DFT results

Crystal  Symmetry  System  Theory  Remark  Result  measured
TaNiGe  Pnma  (010) surface, 5.6 Å film  r²SCAN  -  mean density of states in a window of roughly ±0.2 eV centred on EF 0.678 states/eV per atom  -
Ba2SnTiO6  Fm-3m  neutral Sn-on-Ti antisite, 40-atom cell, from the pure elements  r²SCAN+rVV10  doubtful: it includes the strain energy of another functional's geometry  energy of formation 4.56 eV  -
wurtzite zinc telluride  P63mc  point defect Mo_Zn, 1/18 substitution  HSE  doubtful: a missing or small moment may come from starting with too little spin, or none  theoretical maximum gap around the Fermi energy 1.406 eV; theoretical energy gap between occupied and unoccupied states 1.406 eV  ZnTe (P63mc): band gap 2.3 eV (nanostructure, micro-photoluminescence of single nanowires at room temperature)
La2SnI2  R-3m  Y substituting for La, 1 in 14  r²SCAN+D3(BJ)  -  lattice parameter a 4.608 angstrom; unit-cell edge length c 32.60 angstrom; mean dopant–neighbour distance over the 6 closest atoms 3.151 angstrom; change in average atomic volume -0.957 %  -